DFT results

At the WC level, ordered Sn₀.₂₅Si₀.₇₅Se₂ in P4̄, No. 81 (remark: doubtful) shows a hole mass (harmonic mean over directions) of 0.473 m_e.
At the LDA level, a sheet of ZnGeCl6 (remark: doubtful) shows a hole mass (harmonic mean over directions) of 1.893 m_e.
At the PBE level, ordered InAl₀.₅Ga₀.₅O₃ in Cm, No. 8 (+0.75% biaxial strain in the (001) plane) (remark: doubtful) shows a hole mass (harmonic mean over directions) of 6.083 m_e.
At the PBEsol level, ordered GaP₀.₄As₀.₄Sb₀.₂ in I4̄m2, No. 119 shows a hole mass (harmonic mean over directions) of 0.103 m_e.
At the PBEsol level, ordered Ta₀.₅Nb₀.₅SbO₅ in Pm, No. 6 shows a hole mass (harmonic mean over directions) of 2.387 m_e.
At the PBE level, InGa₂Al₃P₆ in Pm, No. 6 (+1.5% biaxial strain in the (010) plane, other dimensions held) shows a hole mass (harmonic mean over directions) of 0.307 m_e.
At the PBE level, Pb₂P₂S₇ in C2, No. 5 (+1% uniaxial strain along [001], other dimensions held) (remark: doubtful: it relaxed to a cell whose proportions differ from the given one's by over 8%) shows a hole mass (harmonic mean over directions) of 1.084 m_e, an energy relative to the unstrained cell of 0.453 meV/atom and a uniaxial stress, positive in tension of 0.507 GPa.
At the LDA level, Ba2TiSnO6 in Fm-3m (remark: doubtful) shows a hole mass (harmonic mean over directions) of 1.089 m_e.
In experiments on SiC (P63mc), the hole mass is 1 m_e (4H, density-of-states). According to GLLB-SC, 4H-SiC in P63mc has a hole mass (harmonic mean over directions) of 0.586 m_e.
At the mBJ level, rock-salt RbH in Fm-3m shows a hole mass (harmonic mean over directions) of 1.553 m_e.
According to PBEsol, K2BaGeO4 in C2 (on the lattice of K2PbGeO4) has a hole mass (harmonic mean over directions) of 1.933 m_e.
At the LAK level, Mg3HgSTe3 in Pmm2 (-0.5% uniaxial strain along [100]) shows a hole mass (harmonic mean over directions) of 0.411 m_e.
According to LDA, SnZnO₂ in P4/nmm, No. 129 has a hole mass (harmonic mean over directions) of 0.528 m_e.
At the PBEsol level, ScAlN2 in P4/mmm (-0.8% biaxial strain in the (110) plane) shows a hole mass (harmonic mean over directions) of 0.260 m_e, an energy relative to the unstrained cell of 2.023 meV/atom and a mean in-plane stress, positive in tension of -3.952 GPa.
Experiment gives GaSe (P63mc) a hole mass of 1.17 m_e (film, 3 layers, in the basal plane, room-temperature ARPES). At the LDA level, δ-gallium(II) selenide in P6₃mc, No. 186 (+1% uniaxial strain along [11-20]) shows a hole mass (harmonic mean over directions) of 0.196 m_e.
At the LAK level, CdMnSe₂ in Cm, No. 8 (+1.6% biaxial strain in the (010) plane) (remark: doubtful) shows a hole mass (harmonic mean over directions) of 0.642 m_e.
At the PW91 level, CdZn₅S₃Se₃ in Cm, No. 8 shows a hole mass (harmonic mean over directions) of 0.379 m_e.
According to r2SCAN, ordered Cd₀.₅Zn₀.₅S in R3m, No. 160 (-2.4% uniaxial strain along [0001], other dimensions held) has a hole mass (harmonic mean over directions) of 0.400 m_e, an energy relative to the unstrained cell of 5.655 meV/atom and a uniaxial stress, positive in tension of -3.068 GPa.
At the PBEsol level, c-sodium tetrathioantimonate shows a hole mass (harmonic mean over directions) of 0.932 m_e.
According to vdW-DF-cx, HfGeSi2O8 in Imm2 (at 20 GPa) has a hole mass (harmonic mean over directions) of 1.458 m_e.
At the r2SCAN level, ZrWO₅ in I4mm, No. 107 (remark: doubtful) shows a hole mass (harmonic mean over directions) of 1.580 m_e.
According to rev-vdW-DF2, ordered W₀.₅Mo₀.₅SeTe in Cm, No. 8 (-1.2% uniaxial strain along [010]) (remark: doubtful) has a hole mass (harmonic mean over directions) of 1.682 m_e.
According to PBE, Ba2SrTi3O9 in P-3m1 (-1% uniaxial strain along [11-20]) (remark: doubtful) has a hole mass (harmonic mean over directions) of 1.147 m_e.
At the TPSS level, LaYAl₂O₆ in P4/mmm, No. 123 (remark: doubtful) shows a hole mass (harmonic mean over directions) of 0.839 m_e.